Simulation summary

PBEsol0 run on In2AlAs2Bi in Cm (remark: doubtful: the run may have ended in a false, metastable or unconverged electronic or spin state) finished: calculated band gap = 0.19 eV
HSE06+D3(BJ) run on 1T-ZrS2 in P-3m1 finished: calculated band gap = 1.67 eV; vs experiment: band gap = 1.7 eV (1T)
DD-r2SCANH run on BaTiNb2O8 in P-3m1 finished: calculated band gap = 5.69 eV
HSE12 run on Mg2SiS4 in Fd-3m finished: calculated band gap = 2.56 eV
DFT-HSE06 run on Li2GeSSe2 in Imm2 finished: calculated band gap = 1.23 eV
r2SCAN0 run on wurtzite ZnTe in P6_3mc, -1.2% (0001) biaxial strain finished: calculated band gap = 3.29 eV; vs experiment: ZnTe (P63mc): band gap = 2.3 eV (nanostructure, micro-photoluminescence of single nanowires at room temperature)
DFT-PBEsol run on Fr2Tl2I3Br in Pm finished: calculated band gap = 2.72 eV
DFT-HSE06 run on LaYPt2 in Amm2 finished: calculated band gap = 0.00 eV
DFT-PBEsol run on Mg2ZrN2 in P-3m1, uniaxial strain ∥ [0001]: -2% finished: calculated band gap = 0.00 eV
DFT-HSE06 run on La2Br4ICl in Amm2, +1.2% shear strain between [010] and [100] finished: calculated band gap = 3.42 eV
DFT-HSE06 run on K5AuO2Se in P4/mmm, using the K5AuO2Te cell parameters finished: calculated band gap = 2.62 eV
optB88-vdW run on YScN2 in Pmmn, +1.5% biaxial strain in the (001) plane, other dimensions held (remark: doubtful: the gap is so narrow that the bands may be crossed or inverted) finished: calculated band gap = 0.09 eV
HISS run on Cu2InAlSe3S in P1 finished: calculated band gap = 2.23 eV
RS-DDH run on Na2PdSe2 in Cmc21 finished: calculated band gap = 1.62 eV
vdW-DF3-opt2 run on MgCd2Sn2Te5 in I-4m2 finished: calculated band gap = 0.18 eV
PBEsol+SOC run on BaS2 in I4/mcm, +1.5% biaxial strain in the (001) plane, other dimensions held finished: calculated band gap = 1.29 eV; vs experiment: BaS2 (C2/c): optical gap = 2.7 eV (give or take 0.1, taken as an indirect gap, at room temperature, from a Tauc plot of transmittance, on a polycrystalline film)
DFT-HSE06 run on BeHg3S4 in I-42m, +1% (001) biaxial strain finished: calculated band gap = 1.38 eV
DFT-PBEsol run on CaMgPH in R-3m, -1% (11-20) biaxial strain finished: calculated band gap = 1.03 eV
optPBE-vdW run on SrAl4S7 in C2/c finished: calculated band gap = 2.84 eV
DFT-r2SCAN run on Y2Hf2O7 in C2/m finished: calculated band gap = 4.91 eV
WC run on wurtzite BeO finished: calculated band gap = 7.55 eV; vs experiment: band gap = 10.5 eV
HISS run on tetragonal SrHfO3 in I4/mcm, +3% (100) biaxial strain finished: calculated band gap = 6.19 eV; vs experiment: unstrained SrHfO3 (cubic perovskite, Pm-3m): band gap = 6.1 eV
DFT (LDA) run on InGa6As5Sb2 in Imm2, +2% (001) biaxial strain finished: calculated band gap = 0.00 eV
DFT-PBEsol run on K2SBr6 in Fm-3m, using the K2SCl6 cell parameters finished: calculated band gap = 0.76 eV